Q: What does HSE06 give for MgHfN2 (space group R-3m)?
A: The calculated band gap is 2.18 eV.

Task: estimate the HSE06 result for ordered Li3Sb0.25As0.75 (space group Pm-3m, no. 221).
Answer: calculated band gap 1.51 eV

Task: estimate the r2SCAN+rVV10 result for TlPO2F2 (space group Cmcm).
Answer: net magnetic moment μ 0.00 μB/atom

Task: estimate the r2SCAN result for Lu7InCr12O48 (space group C2, no. 5).
Answer: shear modulus μ 30 GPa and elastic modulus (E) 80 GPa

Q: What does r2SCAN+rVV10 give for La3RhC4 (space group Immm)?
A: The bulk modulus K is 121 GPa.

Q: What does r2SCAN give for MnP-type ruthenium monophosphide?
A: The formation energy is -0.63 eV per atom.

Q: What does RPBE give for a (210) slab of Ir2Be2Zn (space group P4/mbm, no. 127)?
A: The E_ads(C) from RPBE is 1.41 eV.

Task: estimate the r2SCAN result for La4CuAlAs2F2 (space group P63/mmc, no. 194).
Answer: formation energy -2.01 eV per atom

Task: estimate the r2SCAN result for CaYbS2 (space group R-3m, no. 166).
Answer: volume per atom 22.3 Å3/atom

Task: estimate the r2SCAN+rVV10 result for KZr4N5 (space group R-3m, no. 166).
Answer: volume per atom 13.2 Å3/atom

Task: estimate the r2SCAN+U result for manganese(II) arsenate (space group P21/c, no. 14).
Answer: volume per atom 13.2 Å3/atom
In experiments on it, the volume is 13.01 Å³/atom (293 K, diffraction).

Q: What does r2SCAN+rVV10 give for the (11-20) surface of SiB6CP6 (space group R3m)?
A: The surface energy γ is 2.36 J/m².

Q: What does r2SCAN give for BaSr2Ge3O9 (space group P-1, no. 2)?
A: The STH level depth is 2.35 eV and the self-trapping energy of the hole polaron is 1.00 eV.

Task: estimate the r2SCAN result for Sr3AcMnFeTi2O12 (space group I41/amd, no. 141).
Answer: mass density 6.20 g/cm³, decomposition energy (negative if stable) 4 meV per atom and cohesive energy 6.10 eV per atom

Q: What does r2SCAN give for Hf3TaNi4InSn3 (space group P-4m2, no. 115)?
A: The net magnetic moment μ is 0.00 μB/atom.

Q: What does r2SCAN give for a (010) slab of Zr2AuN (space group Cmcm, no. 63)?
A: The adsorption energy of intact H2O (r²SCAN) is -0.67 eV.

Q: What does r2SCAN give for YZrGe2 (space group Pmn21, no. 31)?
A: The shear modulus μ is 55 GPa and the elastic modulus (E) is 141 GPa.

Task: estimate the r2SCAN result for Ce15BiO32 (space group Im-3m, no. 229) (remark: the magnetic order is undecided).
Answer: largest local moment 0.12 μB and spontaneous magnetization 0.02 T

Q: What does r2SCAN+rVV10 give for the (10-13) surface of LiSr4SbS3 (space group P63/mmc) (remark: may be polar)?
A: The surface energy γ is 0.94 J/m².

Task: estimate the r2SCAN+rVV10 result for lime (calcium oxide).
Answer: mass density 3.42 g/cm³, decomposition energy (negative if stable) -979 meV per atom and cohesive energy 5.81 eV per atom
In experiments on it, the density is 3.34 g/cm³ (cubic, 298 K) and the cohesive energy is 253.9 kcal/mol (atomization energy per formula unit).

Q: What does G0W0@r2SCAN give for LiInO2 (space group R-3m)?
A: The minimum direct band gap Eg (G0W0 on r2SCAN) is 4.71 eV and the energy difference between the lowest direct and fundamental quasiparticle gaps (G₀W₀, r²SCAN starting point) is 0.13 eV.

Task: estimate the r2SCAN+rVV10, under hydrostatic pressure result for ZnBeS2 (space group I-42d, no. 122).
Answer: B (hydrostatic compression) 90 GPa

Task: estimate the r2SCAN result for CeNiSb (space group P63/mmc, no. 194).
Answer: mass density 7.72 g/cm³, cohesive energy 4.63 eV per atom and N(EF) 0.564 per eV per atom

Q: What does r2SCAN give for CsSc4Ir12Zn2Sn2 (space group I4/mmm, no. 139)?
A: The volume per atom is 18.2 Å3/atom.